DFT results

Calculations on NiAs-type TiSe (P6_3/mmc) (under biaxial strain of +2% in the (11-20) plane) with PBEsol (remark: without LO-TO splitting) yield a maximum zone-center phonon frequency (no LO-TO splitting) of 258 cm^-1.

With r2SCAN, we obtain for Rh2Ni3 (I4/mmm) (remark: without LO-TO splitting) a maximum zone-center phonon frequency (no LO-TO splitting) of 265 cm^-1.

With HSE06, we obtain for MnAlPb (I4mm) (remark: doubtful: it relaxed to a cell whose proportions differ from the given one's by over 8%; without LO-TO splitting) a maximum zone-center phonon frequency (no LO-TO splitting) of 204 cm^-1.

With r2SCAN, we obtain for Ba6SSe3Te2 (C2/m) (remark: without LO-TO splitting) a maximum zone-center phonon frequency (no LO-TO splitting) of 165 cm^-1.

Calculations on CaCu2O4 (Pmna) with PET-OMAD-S (machine-learned potential) (remark: without LO-TO splitting) yield a maximum zone-center phonon frequency (no LO-TO splitting) of 701 cm^-1.

With MACE-MPA-0+D3(BJ) (machine-learned potential), we obtain for laitakarite (Bi4Se3) (R-3m) (-1.5% [1-100] uniaxial strain) (remark: without LO-TO splitting) a maximum zone-center phonon frequency (no LO-TO splitting) of 160 cm^-1.

With rev-vdW-DF2, we obtain for gamma-InSe (R3m) (remark: without LO-TO splitting) a maximum zone-center phonon frequency (no LO-TO splitting) of 217 cm^-1. When it is measured, the highest zone-centre phonon is 227 cm⁻¹ (gamma (layered), Raman).

Calculations on ZnWO4 (C2/c) with r2SCAN+rVV10 (remark: without LO-TO splitting) yield a maximum zone-center phonon frequency (no LO-TO splitting) of 914 cm^-1. Measurements on ZnWO4 (wolframite, P2/c) find a highest zone-centre phonon of 906.9 cm⁻¹ (298 K, highest Raman-active mode, Ag; infrared modes not listed, Raman spectroscopy).

Calculations on HfPt2Se5Te (P3m1) with rVV10 (remark: without LO-TO splitting) yield a maximum zone-center phonon frequency (no LO-TO splitting) of 211 cm^-1.

With PET-MAD-S 1.6 (machine-learned potential), we obtain for Pb3S2Se (Immm) (remark: without LO-TO splitting) a maximum zone-center phonon frequency (no LO-TO splitting) of 200 cm^-1.

Calculations on KAgTiF6 (P312) with r2SCAN (remark: without LO-TO splitting) yield a maximum zone-center phonon frequency (no LO-TO splitting) of 589 cm^-1.

Calculations on BaIrGe2 (R-3m) with MACE-MPA-0 (machine-learned potential) (remark: without LO-TO splitting) yield a maximum zone-center phonon frequency (no LO-TO splitting) of 160 cm^-1.